SnGe$_4$Si in Imm2, (001) in-plane biaxial strain of -1% by DFT (PBE) -> cell volume per atom 25 Å³ per atom
WMo$_2$Si$_6$ in C222, -2.4% strain applied along the [001] axis by PET-OMAD-S+D3(BJ) (machine-learned potential) -> energy relative to the unstrained structure 8.092 meV per atom, longitudinal stress in uniaxial tension (+) or compression (−) -8.585 GPa
AlBN2 in Cm, +1.6% biaxial strain in the (100) plane, other dimensions held by DFT (PBEsol) -> total (electronic + ionic) dielectric constant 10
Li6NSb in P-6m2 by PET-OMat-S (machine-learned potential) -> lowest optical phonon frequency at Γ (imaginary shown as negative) -204.6 cm-1
KZnCoF$_6$ in C2/m by PBE+U -> length of lattice vector a 12.74 Å, unit cell dimension b 7.200 Å, c-axis length 7.444 Å, lattice angle β of the conventional cell 125.2 deg
AgCoAsCl in R3m by r2SCAN meta-GGA -> theoretical electronic band gap 0.9 eV
SnPtS$_2$Se$_2$ in C2/m by HSE03 -> theoretical electronic band gap 0.9 eV
zinc-blende ZnS in F-43m, +1.5% biaxial strain in the (001) plane by HSE06@PBE -> theoretical electronic band gap 3.0 eV [observed: unstrained ZnS (sphalerite, F-43m): band gap = 3.6 eV]
BaSrTiSnO$_6$ in F$\bar{4}$3m, biaxially strained by -4.5% in the (001) plane, cell otherwise fixed by DFT-LDA -> nearest-neighbor distance averaged over all atoms 2.044 Å, shortest Ba nearest-neighbour distance 2.684 Å, maximum first-shell Ba–neighbour separation r$_{max}$ 2.748 Å
CdZnS2 in P3m1, P3m1 order with 12% unlike pairs by DFT (PBEsol) -> formation energy -0.7 eV per atom
rhombohedral Pb$_3$P$_2$O$_8$ by rev-vdW-DF2 -> length of lattice vector a 5.493 Å, c-axis length 20.26 Å, mass density 7.637 g cm⁻³, nearest-neighbor distance averaged over all atoms 1.762 Å, shortest Pb nearest-neighbour distance 2.375 Å, maximum first-shell Pb–neighbour separation r$_{max}$ 2.603 Å [observed: Pb3P2O8 (C2/c): density = 7.45 g/cm³]
LaTiAl2O6 in I-42m by DFT (PBE) -> total magnetic moment per atom 0.1 μ_B/atom
ordered Mg$_{0.25}$Zn$_{0.75}$S in Pmm2, (001) in-plane biaxial strain of +1% by r2SCAN meta-GGA -> theoretical smallest valence-to-conduction band gap at the same k-point 2.715 eV [observed: Mg0.25Zn0.75S (alloy, P63mc): band gap = 3.95 eV (film, 300 K, optical transmission)]
TlAlF4 in I4/mcm, +1.5% biaxial strain in the (110) plane by PW91 -> conduction-band effective mass 0.54 m0
sodium manganese(III) oxide in P$\bar{1}$, -0.5% strain applied along the [001] axis by PBE+U -> total magnetic moment per atom 0.0 μ_B/atom
MoFe2Al in I4/mmm, -4.5% biaxial strain in the (001) plane by DFT (PBE) -> total magnetic moment per atom 0.0 μ_B/atom
Pb$_2$SnTiO$_6$ in P4/mmm by DFT (PBEsol) -> formation energy -1.9 eV per atom
rock-salt potassium bromide in Fm$\bar{3}$m, under 3 GPa by rSCAN -> harmonic average of the effective mass of holes over crystal directions 1.134 m0
WMoSSe$_3$ in P3m1 by WC (remark: doubtful: it includes the strain energy of another functional's geometry) -> formation energy -0.7 eV per atom
SrY$_2$Si$_2$ in P4mm, -2% strain applied along the [001] axis by DFT (PBE) -> cell volume per atom 37 Å³ per atom
CaMn$_2$Si$_4$O$_{12}$ in C2 by DFT-LDA -> maximum spin magnetic moment on a single atom 3.564 Bohr magnetons
Ta$_3$Mo$_5$ in Pmmm, (010) in-plane biaxial strain of -3% by DFT (PBEsol) -> cell volume per atom 16 Å³ per atom
B2 LiMg by AM05 -> cell volume per atom 20 Å³ per atom
Ge3Se2O4 in C2 by MACE-MPA-0 (machine-learned potential) (remark: without LO-TO splitting) -> top zone-centre optical mode 855 cm-1
Sn$_3$ZrS$_4$Se$_4$ in P$\bar{3}$m1 by r²SCAN+D3(BJ) -> harmonic average of the effective mass of holes over crystal directions 0.579 m0
KSnP in P6$_3$mc by PET-OMAD-S+D3(BJ) (machine-learned potential) -> c$_{44}$ 22.37 GPa, Poisson's ratio (Voigt–Reuss–Hill average) 0.271, longitudinal acoustic velocity (polycrystalline average) 3.917 km s⁻¹, transverse acoustic velocity v$_T$ in polycrystalline form 2.197 km s⁻¹, Debye temperature (elastic) 242.2 K
Mn$_3$Se$_2$ in P4mm, sheared by +6.75% between the [100] and [001] axes by WC (remark: doubtful) -> energy relative to the unstrained structure 5.829 meV per atom, shear stress τ 1.786 GPa
Nb$_2$CN in P4/mmm, (001) in-plane biaxial strain of +0.5% by optB88-vdW -> density of states within about 0.2 eV of the Fermi energy 0.448 states/eV per atom, mean magnitude of the group velocity on the Fermi surface 7.780 10⁵ m/s
indium(II) sulfide in F$\bar{4}$3m, under 1.5 GPa by DFT-LDA -> cell volume per atom 28 Å³ per atom [observed: InS (Pnnm) at ambient pressure: volume = 23.29 Å³/atom (diffraction)]
Li$_2$Cr$_3$TeO$_8$ in R$\bar{3}$m, (10$\bar{1}$0) in-plane biaxial strain of +2.25% by DFT (PBE) -> maximum spin magnetic moment on a single atom 2.948 Bohr magnetons
WSeTe, sheet by PW91 -> theoretical electronic band gap 1.5 eV
theta-Al2O3 in C2/m, -4.5% biaxial strain in the (001) plane by DFT (PBEsol) -> energy relative to the unstrained structure 37.94 meV per atom